DFT results

formula  space group  case  method  volume [Å^3/atom]  expt.
BiNi6Ti  No. 123  -  DFT-r2SCAN  13  -
Mg4ZnSe2Te3  No. 12  -  DFT-PBEsol  23  -
BiGaSe2Te  No. 156  +1.6% biaxial strain in the (0001) plane  rev-vdW-DF2  28  -
ZnSnO2  No. 11  at 15 GPa  MACE-MPA-0+D3(BJ) (machine-learned potential)  13  -
Ni5Rh3  No. 65  -  DFT-PBEsol  12  -
SnCd5Se5Te  P2/m  at 3 GPa  MACE-MPA-0 (machine-learned potential)  24  -
L12 Pd3V  -  -0.5% biaxial strain in the (001) plane  MACE-MPA-0 (machine-learned potential)  15  unstrained Pd3V (I4/mmm): volume 14.34 Å³/atom (diffraction)
YLaSbP  No. 160  -  optB88-vdW  29  -
CaPdSb  P63/mmc  -  DFT-HSE06  25  -
AlSc6LaN8  No. 12  -  PET-OMAD-S (machine-learned potential)  12  -
Ag2ZnSiS4  Pc  +0.5% uniaxial strain along [001]  DFT-HSE06  21  -
Zn4SSe2Te  R3m  -  DFT-PBEsol  23  -
Pb6STe5  C2/m  +1% biaxial strain in the (010) plane  DFT-PBEsol  32  -
ZnCd2SSe2  No. 36  +1.2% uniaxial strain along [100]  DFT-PBEsol  25  -
Al3Y2Si2  No. 12  -1.2% biaxial strain in the (100) plane  DFT-PBEsol  18  unstrained Al3Y2Si2 (C2/m): volume 19.11 Å³/atom (293 K, diffraction)
MnFe6Pd  Pmm2  -  DFT-r2SCAN  13  -
Hf2Te3SCl4  No. 8  -  rev-vdW-DF2  27  -
Ge5Si4C  No. 44  +3% biaxial strain in the (001) plane  DFT-r2SCAN  20  -
NbTaLa2O8  No. 30  at 12 GPa  DFT-PBEsol  13  -
Zn2Ge2PAs3  P1  -  CHGNet 0.3.0 (machine-learned potential)  23  -
calcium difluoride  No. 194  at 8 GPa  DFT-r2SCAN  11  CaF2 (Fm-3m) at ambient pressure: volume 13.50 Å³/atom (100 K, diffraction)
Mo3TiS2Se6  No. 156  -  r2SCAN+rVV10  20  -
ZnRu3Ge2  No. 123  at 9 GPa  SOGGA11  13  -
La2Au6Tl  P-3m1  -  vdW-DF3-opt2  23  -